PBEsol predicts that cubic germanium monotelluride has a shear modulus (Hill average) of 46.10 GPa, a Young's modulus (Hill average) of 109.0 GPa and an energy relative to the R3m structure of 9.84 meV/atom. Experiment gives GeTe (R3m) a shear modulus of 20 GPa (resonant ultrasound spectroscopy at room temperature). Experiment gives GeTe (rhombohedral, R3m) a Young's modulus of 58.5 GPa (ceramic, 300 K, derived from ultrasonic sound velocities).
SevenNet-0 (machine-learned potential) gives Cl<sub>6</sub>CsRbTi (F-43m) a shear modulus (Hill average) of 3.17 GPa, a Young's modulus (Hill average) of 8.64 GPa, an elastic constant C11 of 13.23 GPa, an elastic constant C12 of 8.91 GPa, an elastic constant C44 of 4.11 GPa and a Poisson's ratio (Hill average) of 0.361.
r2SCAN gives Ga3Al3As5Sb (P3m1) a shear modulus (Hill average) of 43.69 GPa, a Young's modulus (Hill average) of 108.5 GPa, an elastic constant C11 of 135.8 GPa, an elastic constant C12 of 41.27 GPa and an elastic constant C13 of 32.82 GPa.
SevenNet-l3i5 (machine-learned potential) gives AgGaS<sub>4</sub>Zn<sub>2</sub> (Pmn2<sub>1</sub>) a shear modulus (Hill average) of 22.90 GPa, a Young's modulus (Hill average) of 61.36 GPa, a Poisson's ratio (Hill average) of 0.340, a longitudinal speed of sound in a polycrystal of 4.694 km/s, a transverse speed of sound in a polycrystal of 2.314 km/s and an elastic Debye temperature of 279.5 K.
MACE-MPA-0 (machine-learned potential) gives PdPtTe2 (P-3m1) a shear modulus (Hill average) of 18.05 GPa, a Young's modulus (Hill average) of 51.27 GPa, an elastic constant C11 of 136.4 GPa, an elastic constant C12 of 99.64 GPa, an elastic constant C13 of 84.80 GPa and an elastic constant C33 of 147.5 GPa.
MACE-MPA-0 (machine-learned potential) gives Ge<sub>3</sub>Se<sub>2</sub>SnTe<sub>2</sub> (C2/m) a shear modulus (Hill average) of 26.26 GPa, a Young's modulus (Hill average) of 67.12 GPa, a Poisson's ratio (Hill average) of 0.278, a longitudinal speed of sound in a polycrystal of 3.779 km/s, a transverse speed of sound in a polycrystal of 2.095 km/s and an elastic Debye temperature of 234.5 K.
r²SCAN+D4 gives CsKS (F-43m) a shear modulus (Hill average) of 4.87 GPa, a Young's modulus (Hill average) of 13.36 GPa, an elastic constant C11 of 28.84 GPa, an elastic constant C12 of 11.62 GPa and an elastic constant C44 of 3.26 GPa.
PBE gives cubic perovskite CaSnO3 (Pm-3m) a shear modulus (Hill average) of 82.86 GPa, a Young's modulus (Hill average) of 209.5 GPa, an elastic constant C11 of 291.4 GPa, an elastic constant C12 of 76.57 GPa and an elastic constant C44 of 69.58 GPa. Experiment gives CaSnO3 (Pnma) a shear modulus of 89.3 GPa (powder, ultrasonic interferometry).